Computed values

Mg2HgF6 [P4_2/mnm, tetragonal]; r2SCAN+rVV10; mean atomic volume: 12.4 A^3/atom
orthorhombic dimolybdenum carbide; r2SCAN meta-GGA; mean atomic volume: 12.4 A^3/atom
Zr31TiN32 [Pm-3m, cubic]; DFT (PBEsol); mean atomic volume: 11.7 A^3/atom
C2H2N6 [P21/c]; r2SCAN+rVV10; mean atomic volume: 11.3 A^3/atom
Y4Se3 [Cmmm]; r2SCAN meta-GGA; mean atomic volume: 26.0 A^3/atom
wurtz-stannite Cu2CdSiSe4; HSE06 hybrid DFT; mean atomic volume: 22.8 A^3/atom
layered hexagonal MgMoN2; r2SCANh; mean atomic volume: 9.6 A^3/atom; vs measured: volume 9.68 Å³/atom (298 K, diffraction)
ordered ZnSe0.25S0.75 [P-43m, cubic]; r2SCAN meta-GGA; mean atomic volume: 20.3 A^3/atom
Ba4Nb2WO12 [R-3m, rhombohedral]; r2SCAN meta-GGA; mean atomic volume: 14.4 A^3/atom
Cu5SiO4 [P2_1/c, monoclinic]; HSE06 hybrid DFT; mean atomic volume: 11.6 A^3/atom
CuTaO3 [C2/m, monoclinic]; r2SCAN0; mean atomic volume: 13.7 A^3/atom
rock-salt calcium telluride; HSE06+D3; mean atomic volume: 30.4 A^3/atom; vs measured: volume 31.93 Å³/atom (diffraction)
Y17MnZr6O36 [P1]; r2SCAN meta-GGA; mean atomic volume: 14.3 A^3/atom
SrCd2Cl6 [Pbcn, orthorhombic]; r2SCAN meta-GGA; mean atomic volume: 26.0 A^3/atom
ScPd5Sn [P4/mmm, tetragonal]; r2SCAN+rVV10; mean atomic volume: 16.9 A^3/atom
Ti2MnCo5B2 [P4/mbm, tetragonal]; r2SCAN meta-GGA; mean atomic volume: 10.5 A^3/atom
Cu3AlS4 [P-43m, cubic]; r2SCAN meta-GGA; mean atomic volume: 17.9 A^3/atom
SrGa2As2 [P2/m, monoclinic]; HSE06 hybrid DFT; mean atomic volume: 24.5 A^3/atom
Ca4Rh7Bi6 [Im-3m, cubic]; r2SCAN meta-GGA; mean atomic volume: 21.1 A^3/atom
CeNiGa [Pnma]; r2SCAN meta-GGA; mean atomic volume: 18.3 A^3/atom
PuIr3B2 [P6/mmm]; r2SCAN meta-GGA; mean atomic volume: 13.5 A^3/atom
BiIn2Te4 [I4/m]; r2SCAN+rVV10; mean atomic volume: 35.8 A^3/atom
calcium pyroarsenate [P-1, triclinic]; r2SCAN meta-GGA; mean atomic volume: 13.5 A^3/atom
Li2Al2SiO6 [C222]; HSE06 hybrid DFT; mean atomic volume: 12.5 A^3/atom